Experimentally, FeNb2O6 (Pbcn) has a volume of 11.43 Å³/atom (diffraction).
Task: estimate the r2SCAN+U result for columbite-(Fe) (ferrous niobate).
Answer: cell volume per atom 11.6 Å³ per atom

Q: What does r2SCAN+rVV10 give for a randomly substituted solid solution of ZrSe$_{2.667}$S$_{0.333}$ in P2$_{1}$/m, monoclinic?
A: The cell volume per atom is 23.8 Å³ per atom.

Q: What does DFT (r2SCAN) give for a randomly substituted solid solution of Ti$_{x}$Sc$_{1-x}$B$_{2}$ (x = 0.75) in P6/mmm, hexagonal?
A: The cell volume per atom is 8.9 Å³ per atom.

Task: estimate the r2SCAN+rVV10 result for monoclinic La$_{4}$RuN in C2/m, monoclinic.
Answer: cell volume per atom 29.1 Å³ per atom

Task: estimate the DFT (r2SCAN) result for triclinic Ba$_{4}$Ti$_{11}$O$_{26}$ in P1, triclinic.
Answer: cell volume per atom 13.1 Å³ per atom

Q: What does DFT (r2SCAN) give for orthorhombic HfNbP in Pnma, orthorhombic?
A: The cell volume per atom is 16.7 Å³ per atom.

Task: estimate the r2SCAN+U result for a randomly substituted solid solution of BaMo$_{x}$Nb$_{1-x}$O$_{3}$ (x = 0.25) in Pm$\bar{3}$m, cubic.
Answer: cell volume per atom 13.9 Å³ per atom

In the lab, C6H7N3O3 (P212121) shows a volume of 9.69 Å³/atom (298 K, diffraction).
Task: estimate the r2SCAN+rVV10 result for orthorhombic C$_{6}$H$_{7}$N$_{3}$O$_{3}$ in P2$_{1}$2$_{1}$2$_{1}$, orthorhombic.
Answer: cell volume per atom 8.9 Å³ per atom

Task: estimate the r2SCAN+rVV10 result for monoclinic Ag$_{2}$CdGeTe$_{2}$Se$_{2}$ in C2, monoclinic.
Answer: cell volume per atom 28.5 Å³ per atom

Experimentally, Al2SiO5 (P-1) has a volume of 9.17 Å³/atom (298 K, diffraction).
Q: What does DFT (r2SCAN) give for kyanite (Al$_{2}$SiO$_{5}$)?
A: The cell volume per atom is 9.2 Å³ per atom.

Q: What does DFT (r2SCAN) give for a randomly substituted solid solution of Ta$_{2.25}$Ru$_{0.75}$N$_{5}$ in Cmcm, orthorhombic?
A: The cell volume per atom is 12.6 Å³ per atom.

Task: estimate the r2SCAN+rVV10 result for orthorhombic BiGe$_{4}$Te$_{5}$ in Immm, orthorhombic.
Answer: cell volume per atom 27.5 Å³ per atom

Q: What does DFT (r2SCAN) give for a randomly substituted solid solution of GdAl$_{x}$Sc$_{1-x}$O$_{3}$ (x = 0.875) in Pnma, orthorhombic?
A: The cell volume per atom is 10.7 Å³ per atom.

Measurements on HgO (Imm2) find a volume of 16.13 Å³/atom (diffraction).
Task: estimate the r2SCAN+rVV10 result for trigonal mercury oxide in P3$_{2}$21, trigonal.
Answer: cell volume per atom 16.0 Å³ per atom

Q: What does r2SCAN+rVV10 give for trigonal HfPoS in P3m1, trigonal?
A: The cell volume per atom is 27.4 Å³ per atom.

Q: What does r2SCAN+U give for a randomly substituted solid solution of (V$_{x}$Ga$_{1-x}$)$_{2}$O$_{3}$ (x = 0.625) in C2/c, monoclinic?
A: The cell volume per atom is 10.0 Å³ per atom.

Task: estimate the r2SCAN+rVV10 result for monoclinic PtS$_{2}$Cl$_{2}$ in C2/m, monoclinic.
Answer: cell volume per atom 20.7 Å³ per atom

Q: What does DFT (r2SCAN) give for a random alloy of Ru0.25Ag0.75 in P63/mmc?
A: The cell volume per atom is 16.5 Å³ per atom.

Task: estimate the DFT (r2SCAN) result for cubic Zr$_{3}$Al$_{2}$O in P4$_{1}$32, cubic.
Answer: cell volume per atom 16.7 Å³ per atom

Task: estimate the DFT (r2SCAN) result for a random alloy of Ta1.5Ru0.5O5 in C2/c.
Answer: cell volume per atom 11.7 Å³ per atom

Q: What does r2SCAN+U give for a randomly substituted solid solution of Ca$_{2}$Ni$_{0.75}$Co$_{0.25}$WO$_{6}$ in P2$_{1}$/c, monoclinic?
A: The cell volume per atom is 11.5 Å³ per atom.

Task: estimate the r2SCAN+rVV10 result for a random alloy of Bi0.208Sb1.792S3 in Pnma.
Answer: cell volume per atom 24.8 Å³ per atom

Q: What does r2SCAN+rVV10 give for a randomly substituted solid solution of Ge$_{x}$Ag$_{1-x}$S (x = 0.938) in Pnma, orthorhombic?
A: The cell volume per atom is 20.9 Å³ per atom.

Task: estimate the DFT (r2SCAN) result for a randomly substituted solid solution of La$_{x}$Ca$_{1-x}$Mg$_{2}$Ni$_{9}$ (x = 0.2) in R$\bar{3}$m, rhombohedral.
Answer: cell volume per atom 13.1 Å³ per atom